First-principles data

formula & space group & case & theory & remark & result & experiment \\
\hline
MoAsF & R3m & +0.75% uniaxial strain along [1-100] & rVV10 & - & volume 17 A^3/atom & - \\
CaZn5 & P6/mmm & - & DFT-PBEsol & - & volume 17 A^3/atom & - \\
CrCl$_3$ & - & 2D sheet, biaxial in-plane strain ε = +2% & MACE-MPA-0 (machine-learned potential) & without LO-TO splitting & highest Γ-point phonon frequency 340 1/cm & - \\
cubic perovskite KNbO$_3$ & - & - & DFT-PBEsol & - & volume 13 A^3/atom & KNbO3 (P4mm): volume = 12.98 Å³/atom (diffraction) \\